Computed values

According to PBEsol, tetragonal CuS (P4_2/mmc) (-1.5% uniaxial strain along [110]) has a volume of 17.6 Å^3/atom. In the lab, unstrained CuS (P63/mmc) shows a volume of 17.04 Å³/atom (diffraction).